Simulation summary

Compound & Space group & Case & Theory & Result & measured \\
\hline
Ti3C2Si & P63/mmc & +0.75% biaxial strain in the (11-20) plane & GGA-PBE & strain component in the direction normal to (11-20) -0.385 % & - \\
YTaO4 & P21 & +0.8% biaxial strain in the (001) plane & GGA-PBEsol & volume 11.8 Å³ per atom & unstrained YTaO4 (P2/c): volume 12.21 Å³/atom (diffraction) \\
Na4PtO4 & I4/m & - & MACE-MPA-0 (machine-learned potential) & Voigt–Reuss–Hill shear modulus 17.16 GPa; Hill Young's modulus E$_{H}$ 44.79 GPa; second-order elastic constant C$_{11}$ 49.17 GPa; second-order elastic constant C$_{12}$ 17.90 GPa; second-order elastic constant C$_{13}$ 35.48 GPa; second-order elastic constant C$_{33}$ 111.6 GPa & - \\
WTa & I4$_{1}$/amd, #141 & - & PET-OMat-S (machine-learned potential) & relative energy vs. Cmmm ordering 0.175 meV/atom & - \\